RbTiO(AsO4) [Pna21] | PBE+D3 (remark: of the electrons alone, at long wavelengths) | n 1.97 | birefringence 0.119; vs experimental value: refractive index = 1.8364 (single crystal, at 587.56 nm, least principal value, 293 K), size of the birefringence = 0.0782 (at 1064 nm)
rock-salt SrO | revPBE (remark: of the electrons alone, at long wavelengths) | n 1.94 | birefringence 0.000; vs experimental value: refractive index = 1.87 (average index)